Calculated properties

Formula  Symmetry  System  Method  Remark  Result  experimental value
CaLaS2  P4/mmm  -  LDA  without LO-TO splitting  top zone-centre optical mode 287 cm-1  -
Fe2Co4NiPtB4  Amm2  -  rMS-RPBEl  -  density of states N(E) averaged over approximately EF ± 0.4 eV 0.542 states/eV per atom; degree of spin polarisation around EF -48.71 %; largest local magnetic moment (spin contribution) 2.612 Bohr magnetons  -
Mg2Zn3Al  R-3m  -  rVV10  -  density of states N(E) averaged over approximately EF ± 0.4 eV 0.330 states/eV per atom  -
ordered In0.5Al0.5BP2  Pmm2  -  HSE06  -  calculated electronic band gap 1.16 eV  -
Ta2MnFeRu4  I4/mmm  -  PBEsol  -  Poisson's ratio (Hill) 0.315; longitudinal acoustic velocity (polycrystalline average) 5.479 km s⁻¹; S-wave velocity of the polycrystalline material 2.848 km s⁻¹; Debye temperature from elastic constants 391.9 K  -
ordered Mg0.5Zn0.5O  C2/m  -1% uniaxial strain along [010]  AM05+U  -  calculated direct band gap 3.210 eV  Mg0.5Zn0.5O (alloy, P63mc): band gap = 4.5 eV (film)
Zn6SeSTe4  I222  -0.8% biaxial strain in the (010) plane  PBEsol  -  mean atomic volume 22.7 Å3/atom  -
Ti2PdRhZn2In2  P-4m2  -  r2SCAN+rVV10  -  density of states N(E) averaged over approximately EF ± 0.2 eV 0.301 states/eV per atom  -
Ag3Co3Se5S  Cm  -  r2SCAN  -  formation energy -0.28 eV atom⁻¹  -
Li4CaSb2  R-3m  -  HSE12  -  calculated direct band gap 2.399 eV  -
CaVZnF6  P312  +3.6% biaxial strain in the (0001) plane, other dimensions held  PBEsol  -  largest local magnetic moment (spin contribution) 2.377 Bohr magnetons; energy relative to the unstrained structure 19.15 meV per atom; mean biaxial stress (tension positive) 6.054 GPa  -
CaAl2Cu4  I4/mmm  -  PET-OMAD-S (machine-learned potential)  -  mean atomic volume 14.7 Å3/atom  -